Q: What does DFT-r2SCAN give for trigonal Cu5 Pd1 Sn6 (P-3m1)?
A: The density is 8.349 g/cm³, the mean distance to the nearest neighbour is 2.615 Å, the lattice constant a is 4.121 Å, the lattice constant c is 15.37 Å and the mean distance from the Pd site to its 8 nearest neighbours is 2.719 Å.

Q: What does PBE+U give for triclinic Cr1 Li1 Mn3 O8 (P-1)?
A: The net moment is 0.00 μB per atom.

Task: estimate the PBE0@PBE result for HfO2 (Pca21).
Answer: computed band gap 6.90 eV
Experimentally, HfO2 (amorphous) has a band gap of 5.7 eV (electron energy loss spectroscopy).

Q: What does r2SCAN+D3(BJ) give for trigonal In2 S1 Se2 (P-3m1)?
A: The lattice constant a is 3.905 Å, the lattice constant c is 9.407 Å, the density is 5.610 g/cm³, the mean distance to the nearest neighbour is 2.672 Å, the shortest distance from In to its first shell of neighbours is 2.626 Å and the longest distance from In to its first shell of neighbours is 2.859 Å.

Task: estimate the SevenNet-0 (machine-learned potential) result for orthorhombic Al2 Mg1 O6 Zr1 (Imm2).
Answer: volume 9.8 Å³ per atom

Task: estimate the DFT-PBEsol result for orthorhombic Ca2 Cr2 O5 (Pbam) (remark: not the ground state).
Answer: energy of formation -2.37 eV per atom

Task: estimate the vdW-DF-cx result for tetragonal niobium pentoxide (I4/mmm).
Answer: energy of formation -2.61 eV per atom
When Nb2O5 (phase not stated) is measured, the formation enthalpy is -1940 kJ/mol (298 K).

Q: What does WC give for InBSbAs (P3m1)?
A: The density of states within about 0.2 eV of the Fermi level is 0.070 states/eV per atom.

Q: What does DFT-PBEsol give for a 2D sheet of Hf1 S1 Se5 Sn2 (biaxially strained in plane by +0.75%)?
A: The computed band gap is 0.33 eV.

Task: estimate the DFT (LDA) result for a sheet of CrAsSe4 (+1.5% biaxial strain in its plane).
Answer: work function 5.76 eV

Q: What does PBE+SOC give for fcc palladium?
A: The density of states within about 0.2 eV of the Fermi level is 2.172 states/eV per atom, the mean Fermi velocity is 2.656 10⁵ m/s, the shear modulus (Hill average) is 43.09 GPa, the Young's modulus (Hill average) is 118.9 GPa, the elastic constant C11 is 192.6 GPa and the elastic constant C12 is 151.6 GPa.
As measured, it has a shear modulus of 44.1 GPa (polycrystal, 293 K), a Young's modulus of 124 GPa (fcc), a C11 of 234.1 GPa (0 K, low-temperature limit) and a C12 of 176.1 GPa (0 K, low-temperature limit).

Q: What does PBE+U give for Fe2BiAsO6 (Cmc21)?
A: The energy of formation is -1.67 eV per atom.

Task: estimate the PBE+D3(BJ) result for VSnS4 (P3m1) (spins ferromagnetic).
Answer: largest spin moment on one atom 1.107 μB

Task: estimate the DFT-PBEsol result for orthorhombic Co1 Mo3 (Immm) (remark: not the ground state).
Answer: density of states within about 0.2 eV of the Fermi level 1.093 states/eV per atom, mean Fermi velocity 3.496 10⁵ m/s, spin polarisation near the Fermi level -24.88 %, largest spin moment on one atom 1.011 μB, Drude plasma energy (mean over directions) 5.669 eV and resistivity times mean free path, ρλ (mean over directions) 6.964 10⁻¹⁶ Ω m²

Task: estimate the rev-vdW-DF2 result for cubic Ge1 Ti1 (F-43m).
Answer: volume 24.9 Å³ per atom

Q: What does optB88-vdW give for CdGe2Br6 (P-3m1)?
A: The volume is 29.9 Å³ per atom.